Formula & Symmetry & System & Theory & Remark & Result & experiment \\
\hline
Mo6 Nb2 W1 & C2/m & (1 0 0) surface, 12.1 Å thick & HSE06 & - & DOS near E$_F$ (about ±0.2 eV) 0.484 states/eV per atom & - \\
Ni1 P1 S1 & Pca2$_1$ & (1 0 0) surface, 10.9 Å thick & MACE-MPA-0 (machine-learned potential) & - & surface formation energy 0.51 J/m² & - \\
ordered InP$_{0.5}$As$_{0.25}$Sb$_{0.25}$ & P3m1 & - & PBEsol & - & G$_{Hill}$ 24.70 GPa; Young's modulus (Voigt–Reuss–Hill average) 64.56 GPa; single-crystal elastic constant C11 89.77 GPa; single-crystal elastic constant C12 43.00 GPa; single-crystal elastic constant C13 31.57 GPa; single-crystal elastic constant C33 109.4 GPa & - \\
Rh5 Ti1 Zn2 & I4/mmm & Ti$_{\mathrm{Zn}}^{0}$ center, simulation box of 32 atoms & HSE06 & - & DOS near E$_F$ (about ±0.4 eV) 0.401 states/eV per atom & - \\
Ba3 Ga5 & P6$_3$/mmc & La$_{\mathrm{Ba}}$ center (18-fold site), 1 out of 12 & r2SCAN & - & DOS near E$_F$ (about ±0.4 eV) 0.411 states/eV per atom & - \\
Hf2MoFe3 & R-3m & neutral Mo-on-Hf antisite, 24-atom cell & HSE06 & not the ground state & DOS near E$_F$ (about ±0.4 eV) 0.456 states/eV per atom; spin polarisation near the Fermi level 38.11 %; total spin magnetic moment of the cell 26.11 μ_B; maximum spin magnetic moment on a single atom 2.989 μ_B & - \\
N3 Nb2 Ta1 & Imm2 & V$_{\mathrm{N}}^{0}$ center (site 2 of 4), simulation box of 24 atoms & r2SCAN & - & DOS near E$_F$ (about ±0.4 eV) 0.260 states/eV per atom & - \\
Ni4 Sn2 Sr1 & I4/mcm & - & SG4 & - & DOS near E$_F$ (about ±0.4 eV) 0.804 states/eV per atom & - \\
La4 N2 O3 & C2/m & (0 1 0) surface, 7.3 Å thick & PBEsol & - & electron affinity 1.60 eV & - \\
TiAg3Zn12 & P4/mmm & In substituting for Ag (site 1 of 2), 1 in 6 & HSE06 & - & substitution energy E$_{sub}$ 0.89 eV & - \\
SrCuAs & I41md & Ag substituting for Sr, 1 in 10 & r2SCAN & - & cell parameter a 4.263 Å; length of lattice vector c 14.53 Å; doped-site bond distance d$_{avg}$, averaged over the 12 nearest neighbours 3.263 Å; atomic volume change ΔΩ/Ω$_0$ -1.408 % & - \\
Ag4 Au2 In1 Sn3 & Amm2 & - & PBEsol & - & volume 20.4 Å³ per atom & - \\
InGaAlP3 & Cmc21 & - & r2SCAN & doubtful & effective mass of electrons 0.22 m_e & - \\
monoclinic wolframite-type CuWO$_4$ & P2/c & - & HSEsol & not the ground state & magnetization M 0.17 μB/atom & - \\
At2 Zn1 & I$\bar{4}$2d & O$_{\mathrm{i}}^{0}$ center, Zn-rich environment, 30 atoms per supercell & r2SCAN & - & formation enthalpy -0.02 eV & - \\
Ge1 In2 Pd5 & Pbam & (1 0 0) surface, 14.0 Å thick & r2SCAN & - & nearest-neighbor distance averaged over all atoms 2.579 Å; film thickness measured between the outermost atomic centers 12.74 Å; minimum distance between any two atoms 2.416 Å & - \\
C1 Ga2 V6 & - & (101)-oriented slab, approximately 9 Å thick, indexed in the ordered unit cell, with Ta on the outermost V sites & GAM & - & computed energy gap 0.00 eV & - \\
Ge1 Zr1 & Pnma & (0 0 1) surface, 8.1 Å thick & HSEsol & - & DOS near E$_F$ (about ±0.2 eV) 0.433 states/eV per atom & - \\
Co1 F6 Mg1 Sn1 & P312 & (11$\bar{2}$0) surface, 8.0 Å thick & r2SCAN & - & IP 5.66 eV & - \\
ordered InP$_{0.6}$Sb$_{0.4}$ & C2 & - & PBEsol & - & bulk modulus B$_0$ 55 GPa & - \\
I2 K1 Tl1 & R$\bar{3}$m & - & HSE06 & - & ΔE$_f$ -1.25 eV per atom & - \\
rutile GeO2 & P42/mnm & Li substituting for Ge, 1 in 8 & LDA+U & doubtful: the moment doesn't fit the electron count, so bands are partly filled on this k-mesh & computed maximum bandgap in the neighbourhood of the Fermi energy 2.046 eV; computed E$_{gap}$ (HOMO-LUMO) 0.000 eV & undoped GeO2 (rutile, P42/mnm): band gap = 4.68 eV (10 K, optical absorption) \\
S4 V3 & C2/m & (0 1 0) surface, 7.9 Å thick & SOGGA & not the ground state; doubtful & magnetization M 0.58 μB/atom & - \\
Ge1 Ir3 Mn3 Si2 Zr3 & Imm2 & - & HSE06 & - & computed energy gap 1.73 eV & - \\
Cu1 Ga1 O4 Sn2 & C2/m & F$_{\mathrm{O}}$ center (next to 1 Ga and 3 Sn), 1 out of 16 & PBEsol & - & substitution energy E$_{sub}$ 0.23 eV & - \\
Cu2 Si2 Sr1 & I4/mmm & Li$_{\mathrm{Cu}}$ center, 1 out of 10 & r2SCAN & - & substitution energy E$_{sub}$ 0.04 eV & - \\
C4 Mo2 Si1 Ti1 & P3m1 & (11$\bar{2}$0) surface, 5.0 Å thick & PBEsol & - & surface formation energy 2.11 J/m² & - \\
corundum-type V2O3 & R-3c & Fe substituting for V, 1 in 16 & r2SCAN+rVV10 & - & DOS near E$_F$ (about ±0.4 eV) 0.470 states/eV per atom; spin polarisation near the Fermi level 87.22 %; total spin magnetic moment of the cell 33 μ_B; maximum spin magnetic moment on a single atom 3.570 μ_B & - \\
Au6 Cu5 In1 & P2/m & - & PBEsol & without LO-TO splitting & highest Γ-point phonon frequency 201 cm⁻¹ & - \\
Cs5 Cu1 Sb2 & R$\bar{3}$m & (10$\bar{1}$0) surface, 9.2 Å thick & HSEsol & - & IP 1.46 eV & - \\
Pt1 Rh2 Ru1 & I$\bar{4}$m2 & - & r2SCAN & - & DOS near E$_F$ (about ±0.4 eV) 1.196 states/eV per atom & - \\
S5 Se1 Sn3 & P31m & 2D form, 2-layer stack & HISS & - & computed smallest valence-to-conduction band gap at the same k-point 2.679 eV; hole conductivity effective mass (directional harmonic mean) 0.445 m_e & - \\